Computed values

With MACE-MPA-0 (machine-learned potential), we obtain for IrRh2Co9 in P-62m (+0.75% biaxial strain in the (0001) plane) a volume of 12.2 Å³/atom.

Calculations on KBiHf2O6 in Amm2 (at 8 GPa) with PBEsol yield a volume of 13.3 Å³/atom.

Calculations on Fe3PtNi4 in P4/mmm with MACE-MPA-0 (machine-learned potential) yield a volume of 12.0 Å³/atom.

With PET-OMat-S (machine-learned potential), we obtain for In4Ga4As7Sb in Amm2 (-1.6% uniaxial strain along [100]) a volume of 27.2 Å³/atom.

With r2SCAN, we obtain for rock-salt AlN (+0.8% biaxial strain in the (111) plane) a volume of 8.3 Å³/atom. In experiments on unstrained AlN (P63mc), the volume is 10.43 Å³/atom (diffraction).

Calculations on δ-Pd2Al3 with rSCAN yield a volume of 15.9 Å³/atom.

Calculations on LiCu2P2 in I4/mmm with PBEsol yield a volume of 13.9 Å³/atom. In experiments on it, the volume is 14.43 Å³/atom (diffraction).

With PBEsol, we obtain for ScGaAl2N4 in P-42m a volume of 11.6 Å³/atom.

With PBE, we obtain for bcc Fe in Im-3m (+2% biaxial strain in the (001) plane) a volume of 11.6 Å³/atom. In experiments on unstrained Fe (Im-3m), the volume is 11.70 Å³/atom (8 K, diffraction).

Calculations on 2H delafossite CuInO2 with WC yield a volume of 13.9 Å³/atom. Experiment gives CuInO2 (R-3m) a volume of 13.60 Å³/atom (diffraction).

Calculations on InGa3Se3S in P3m1 (+4.5% uniaxial strain along [1-100]) with PET-MAD-S 1.6+D3(BJ) (machine-learned potential) yield a volume of 25.3 Å³/atom.

Calculations on BaSrTi2O6 in Fm-3m (at 20 GPa) with MACE-MPA-0 (machine-learned potential) yield a volume of 11.6 Å³/atom.